CaPbSnTe3 (No. 107) by r2SCAN+rVV10 -> heat of formation -0.89 eV per atom
CuN3 (I41/amd) by r2SCAN+rVV10 -> heat of formation 0.56 eV per atom [experiment: formation enthalpy 281 kJ/mol]
magnesium diselenite (No. 60) by r2SCAN+rVV10 -> heat of formation -1.46 eV per atom
La2AgAuO6 (No. 13) by r2SCAN -> heat of formation -1.96 eV per atom